Computed values

At the PBEsol level, InAl5P2As4 (space group No. 156) (pressurized to 1.5 GPa) shows a volume of 22.5 Å³/atom.

According to SevenNet-0 (machine-learned potential), Ba2CaNbSe6 (space group No. 12) has a volume of 30.2 Å³/atom.

According to PET-MAD-S 1.6 (machine-learned potential), W3MoO12 (space group No. 107) (under biaxial strain of +1% in the (110) plane) has a volume of 14.2 Å³/atom.

According to r2SCAN, CdHg4SeTe4 (space group No. 44) (under biaxial strain of -3% in the (001) plane) has a volume of 33.4 Å³/atom.

At the MACE-MPA-0 (machine-learned potential) level, Cu3Cd2AsO6 (space group No. 12) shows a volume of 13.7 Å³/atom.

At the r2SCAN level, Au8Zn2In (space group No. 12) shows a volume of 17.3 Å³/atom.

In experiments on YAl3B4O12 (R32), the volume is 9.03 Å³/atom (diffraction). At the PBEsol level, YAB (YAl3B4O12) shows a volume of 9.0 Å³/atom.

Experiment gives Ba2BiInS5 (Cmc21) a volume of 27.36 Å³/atom (293 K, diffraction). According to PBEsol, Ba2BiInS5 (space group No. 36) has a volume of 26.6 Å³/atom.

At the optPBE-vdW level, BaPt2Si (space group No. 59) shows a volume of 23.5 Å³/atom.

According to LAK, CsGeF3 (space group No. 161) has a volume of 21.0 Å³/atom.

According to PET-OMat-S (machine-learned potential), Mg3Pt2Ga4 (space group No. 12) has a volume of 17.3 Å³/atom.

According to OFR2, TaZn7 (space group Fm-3m) (+3% uniaxial strain along [111]) has a volume of 14.8 Å³/atom.

According to PBEsol, NiAu2 (space group No. 65) (Cmmm-type ordering) (remark: doubtful: it relaxed to a cell whose proportions differ from the given one's by over 8%) has a volume of 14.8 Å³/atom.

At the PBEsol level, La4CuO7 (space group C2/m) shows a volume of 14.8 Å³/atom.

At the Hartree-Fock level, AgZnSbO4 (space group No. 82) shows a volume of 18.0 Å³/atom.

At the PBEsol level, Mn2Pd5Cu (space group No. 139) shows a volume of 13.9 Å³/atom.